DFT results

| crystal | space group | system | functional | remark | result | experiment |
|---|---|---|---|---|---|---|
| L11 PtCo | - | - | optB86b-vdW | not the ground state | density of states within about 0.4 eV of the Fermi energy 1.558 states/eV per atom; largest atomic spin magnetic moment 1.782 μB | PtCo (P4/mmm): ordered moment 1.7 μB (powder, for Co, neutron diffraction) |
| B6AlSb7 | Cm | -1.2% uniaxial strain along [100] | DFT (PBE) | - | unit cell dimension a 16.56 angstrom; unit-cell edge length b 3.825 angstrom; c lattice constant 9.400 angstrom; crystallographic density Dx 5.667 g cm⁻³; mean nearest-neighbor separation 2.312 angstrom; shortest Sb–neighbor distance in the first coordination shell 2.288 angstrom | - |
| Hf3ZrO8 | Amm2 | +1.5% biaxial strain in the (001) plane, other dimensions held | DFT (PBE) | - | electron effective mass m* 0.89 m_e | - |
| In6Se5S | Cm | - | HSE06@PBE | - | computed bandgap energy 1.0 eV | - |
| Cd2MgPb | P63/mmc | - | MACE-MPA-0 (machine-learned potential) | doubtful: it relaxed to a cell whose proportions differ from the given one's by over 8% | lowest zone-center optical phonon frequency (negative if imaginary) -73.45 cm-1 | - |
| NbPt3S6Se2 | P2/m | at 6 GPa | DFT (PBE) | doubtful | density of states within about 0.4 eV of the Fermi energy 0.365 states/eV per atom | - |
| tetragonal YScN2 | P4/mmm, No. 123 | - | DFT (PBE) | without LO-TO splitting | maximum zone-center phonon frequency (no LO-TO splitting) 512 cm-1 | - |
| Ru5Rh3 | Im-3m | on the lattice of Ru5Ni3 | DFT (PBEsol) | - | mean nearest-neighbor separation 2.530 angstrom; mean Rh-site bond distance (CN = 8) 2.530 angstrom | - |